Simulation summary

Compound; Symmetry; System; Functional; Remark; Result; lab value
WMoSSe3; Pmm2; neutral molybdenum-on-selenium antisite defect (site 2 of 3), supercell of 48 atoms; r2SCAN+rVV10; -; "theoretical widest gap near the Fermi level 0.554 eV; theoretical gap between filled and empty levels 0.554 eV"; -
YWN3; P21/m; calcium dopant on an yttrium site, 1 in every 8 substituted; AK13; -; "theoretical widest gap near the Fermi level 1.861 eV; theoretical gap between filled and empty levels 0.000 eV"; -
Sc2GaAl3N6; P3m1; neutral vacancy on the scandium sublattice (site 1 of 2), supercell of 48 atoms; optB86b-vdW; doubtful: the moment doesn't fit the electron count, so bands are partly filled on this k-mesh; "theoretical widest gap near the Fermi level 1.154 eV; theoretical gap between filled and empty levels 0.000 eV"; -
LaTa3O9; Pnma; neutral tantalum-on-lanthanum antisite defect, supercell of 52 atoms; RS-DDH; doubtful: the moment doesn't fit the electron count, so bands are partly filled on this k-mesh; "theoretical widest gap near the Fermi level 2.551 eV; theoretical gap between filled and empty levels 0.000 eV; net spin moment of the cell 1 μB; largest spin moment on one atom 0.498 μB"; undoped LaTa3O9 (perovskite): band gap 3.87 eV
tetragonal SrHfO3; -; cadmium dopant on a strontium site, 1 in every 8 substituted; M08-HX; -; theoretical widest gap near the Fermi level 8.096 eV; undoped SrHfO3 (cubic perovskite, Pm-3m): band gap 6.1 eV
InNbO3; -; freestanding sheet; HSE06 hybrid DFT; -; "theoretical widest gap near the Fermi level 3.332 eV; theoretical gap between filled and empty levels 3.332 eV"; -
CuAu-ordered Ga2PAs; -; silicon dopant on a gallium site, +1% equibiaxial strain parallel to (001), Si doping level 12.5%; r2SCAN meta-GGA; -; "theoretical widest gap near the Fermi level 0.953 eV; theoretical gap between filled and empty levels 0.000 eV"; undoped Ga2PAs (alloy, F-43m): band gap 2.0 eV (300 K)
Mg2Zn2S3Se; Pm; -; WC; -; "theoretical widest gap near the Fermi level 2.300 eV; theoretical gap between filled and empty levels 2.300 eV"; -
GaAl3Sb4; P3m1; Ge substituting for Ga, 1 in 4; HSE06 hybrid DFT; -; "theoretical widest gap near the Fermi level 0.259 eV; theoretical gap between filled and empty levels 0.000 eV"; -
pyrite-type SiN2; -; chlorine dopant on a nitrogen site, 1 in every 16 substituted; GW (G0W0@HSE06); -; "theoretical widest gap near the Fermi level 4.567 eV; theoretical gap between filled and empty levels 4.567 eV"; -
InRhF6; C2/m; neutral vacancy on the fluorine sublattice (site 1 of 2), supercell of 32 atoms; vdW-DF; -; "theoretical widest gap near the Fermi level 0.886 eV; theoretical gap between filled and empty levels 0.886 eV"; -
Ca2Ta2O7; C2/m; niobium dopant on a tantalum site, 1 in every 6 substituted; r2SCANh; -; "theoretical widest gap near the Fermi level 5.734 eV; theoretical gap between filled and empty levels 5.734 eV"; -